Simulation summary

Crystal & Space group & Case & Theory & Remark & Highest zone-center phonon frequency [cm-1] & lab value \\
\hline
indium(III) antimonide & - & - & PBEsol+D3(BJ) & without LO-TO splitting & 182 & highest zone-centre phonon 179.5 cm⁻¹ (300 K, THz-TDS and far-FTIR reflectivity) \\
tetragonal SrZnF$_4$ & P4/mmm & - & PET-MAD-S 1.6 (machine-learned potential) & without LO-TO splitting & 425 & - \\
cubic silver(I) bromide & Fm$\bar{3}$m & - & PBE+rVV10L & without LO-TO splitting & 82 & highest zone-centre phonon 85 cm⁻¹ (25 K, far-infrared reflection) \\
cubic barium titanium oxide & Pm$\bar{3}$m & -2.4% (001) biaxial strain & rigid-ion Morse (force field) & without LO-TO splitting & 676 & unstrained BaTiO3 (P4mm): highest zone-centre phonon 515 cm⁻¹ (single crystal, Raman) \\
orthorhombic Sc$_2$ZrAs$_2$Se$_2$ & Pmmm & - & PET-OMat-S (machine-learned potential) & without LO-TO splitting & 266 & - \\
WAl2 & Fm-3m & - & PET-OMat-S (machine-learned potential) & without LO-TO splitting & 265 & - \\
trigonal CaZn$_2$P$_2$ & P$\bar{3}$m1 & +1.5% (11$\bar{2}$0) biaxial strain & PBEsol & without LO-TO splitting & 290 & - \\
rhombohedral CsLiClI & R3m & - & PET-OMAD-S (machine-learned potential) & without LO-TO splitting & 245 & - \\